Simulation summary

According to HSE06+D3, InAl4Bi2Sb3 (space group R3m, #160) has a formation energy from the elements of -0.06 eV atom⁻¹. At the r2SCAN meta-GGA level, Ag2MgGeS4 (space group I-42m, #121) shows a formation energy from the elements of -0.63 eV atom⁻¹. According to r2SCAN meta-GGA, the (20-23) facet of ZnTi3N2 (space group P6_3/mmc, #194) has a surface energy σ of 1.98 J/m2. At the r2SCAN meta-GGA level, InHf2O4N (space group Cmcm, #63) shows a net spin moment of 0.00 μB per atom. Experimentally, NaSbS2 (P-1) has a volume of 23.95 Å³/atom (diffraction). According to r2SCAN meta-GGA, monoclinic NaSbS2 has a volume of 24.4 A^3/atom. At the r2SCAN meta-GGA level, CdGa2SiP4 (space group I-42m, #121) shows a volume of 20.8 A^3/atom. According to r²SCAN+U, CaV2O5 (space group Pmmn, #59) has a volume of 12.5 A^3/atom. According to r²SCAN+DMFT at 600 K, paramagnetic, with an assumed rate for phonons, V2O3 (space group Pbcn, #60) (double counting: following, bands: r2scan, kelvin: 600) has a dc resistivity ρ at T = 600 K (DMFT) of 3290 uOhm cm and a DMFT Seebeck coefficient at 600 K of 29 μV/K. At the Meep, on r²SCAN with the gap of HSE06 level, Ag4Cd4Ga3AlTe6Se6 (space group P1, #1) (gap: HSE06) shows a mask-induced best-focus difference between two pitches of 5.7 nm and a contrast for dense lines and spaces on the mask of 96.7 %. At the r²SCAN+rVV10 level, ZnSb2O4 (space group C2/m) shows a formation energy from the elements of -1.36 eV atom⁻¹. At the r²SCAN, intrinsic part, bands filled at 300 K level, Hf4NiPt3 (space group Pmm2, #25) shows a spin Hall conductivity (r2SCAN) of 139 ħ/e S/cm and an unconventional spin Hall conductivity (r²SCAN, spin polarisation along the spin flow) of 200 ħ/e S/cm. According to r2SCAN meta-GGA, the (114) surface of Nb3W (space group Immm) has a surface energy σ of 2.78 J/m2. At the r²SCAN+rVV10 level, the (100) surface of Nb3Sb2Te5 (space group I-43m) shows a surface energy σ of 1.30 J/m2. According to r2SCAN meta-GGA, TiCo2Be (space group Fm-3m, #225) has a formation energy from the elements of -0.35 eV atom⁻¹. When MgF2 (P42/mnm) is measured, the thermal conductivity is 21 W/(m K) (single crystal, in the basal plane) and the thermal conductivity is 30 W/(m K) (single crystal, along c). According to Boltzmann equation in PET-MAD, on a structure that the potential relaxed and DFT didn't, MgF2 (space group P42/mnm) (temperature: 300) has a relative weight of the Wigner coherence term in κ_lat at room temperature (BTE with an ML interatomic potential) of 2.00 %, a four-phonon scattering rate normalized to the total rate for heat-carrying phonons at room temperature (BTE with MLP force constants) of 8.0 %, a κ-weighted median phonon MFP (MLIP, BTE, 300 K) of 15.2 nm, a phonon thermal conductivity along a at room temperature from the BTE with MLIP force constants of 19.20 W/m·K, a lattice thermal conductivity along the b axis at room temperature from the Boltzmann transport equation with a machine-learning potential of 19.20 W/m·K and a c-axis κ_lat at room temperature from Boltzmann transport with a machine-learned force field of 29.86 W/m·K. According to DFT (PBEsol), Ca3N (space group P-3m1, #164) has a volume of 26.9 A^3/atom. According to Boltzmann equation in PET-MAD, on a structure that the potential relaxed and DFT didn't, Ag2Be4AuAl3O10 (space group P-3m1) (temperature: 300) has a direction-averaged lattice thermal conductivity at room temperature from the phonon BTE with a machine-learning interatomic potential of 51.30 W/m·K, an isotropic average of κl at room temperature in the absence of isotopic disorder (MLFF-based Boltzmann transport calculation) of 54.43 W/m·K, a mean relative phonon linewidth at room temperature (BTE, machine-learning potential) of 0.58 %, a relative weight of the Wigner coherence term in κ_lat at room temperature (BTE with an ML interatomic potential) of 0.73 %, a four-phonon scattering rate normalized to the total rate for heat-carrying phonons at room temperature (BTE with MLP force constants) of 4.3 % and a κ-weighted median phonon MFP (MLIP, BTE, 300 K) of 40.8 nm. According to r2SCAN meta-GGA, Na2BiSbS4 (space group P2_1/m, #11) (remark: without LO-TO splitting) has a highest Γ-point phonon frequency of 289 cm^-1. According to r2SCAN meta-GGA, RaIn4S7 (space group Pc) has a shear modulus of 11 GPa and a Young's modulus E of 30 GPa. According to r2SCAN meta-GGA, Ti2GaO (space group P6_3/mmc, #194) has a shear modulus of 91 GPa and a Young's modulus E of 230 GPa. Experiment gives MgTe (phase not stated) a cohesive energy of 571 kJ/mol (heats of formation). Experiment gives MgTe (wurtzite, P63mc) a density of 3.85 g/cm³. At the r²SCAN+rVV10 level, B1 MgTe shows a density ρ of 4.84 g cm⁻³, a formation energy with respect to competing phases of 42 meV atom⁻¹ and an E_coh of 3.13 eV atom⁻¹. At the r2SCAN meta-GGA level, the (100) surface of MnAl12 (space group Im-3) shows a workfunction of 4.02 eV. According to r2SCAN meta-GGA, BaSrLa2Sc2HfRu2As2O8 (space group I4mm, #107) has a formation energy from the elements of -2.91 eV atom⁻¹. At the HSE06 with independent particles, at long wavelengths level, Tl3MoNF5 (space group P1) (wavelength: 193) shows a HSE06 independent-particle refractive index in the long-wavelength limit of 1.93 and a long-wavelength birefringence in the independent-particle approximation with HSE06 bands of 0.204. According to a model fitted to full electron-phonon transport (PBEsol, on bands fitted to HSE06's), NiAs-type BaO (carriers: electrons) has a highest direction-averaged electron power factor (PF), modelled by a fit to full matrix elements of 5.2 μW/(cm K²). At the r²SCAN+rVV10 level, KTe2 (space group Imm2, #44) shows a volume of 37.9 A^3/atom. According to PBEsol, of the electrons alone, at long wavelengths, SrGa4ThN6 (space group Cm) has an index of refraction of 2.583 and a double refraction of 0.058. According to HSE06+D3, Ga16W2O24Se3S (space group Cm, #8) has a formation energy from the elements of -1.81 eV atom⁻¹. At the r²SCAN+rVV10 level, (BF3)3(OF2)2 (space group C2, #5) shows a net spin moment of 0.00 μB per atom. According to r2SCAN meta-GGA, Pt2ZnGa2 (space group P-3m1) has a net spin moment of 0.00 μB per atom. According to r²SCAN, under hydrostatic pressure, GdLu3O6 (space group R3, #146) has a B (hydrostatic compression) of 153 GPa. According to r2SCAN meta-GGA, In2Te3Se2 (space group Cc) has a net spin moment of 0.00 μB per atom.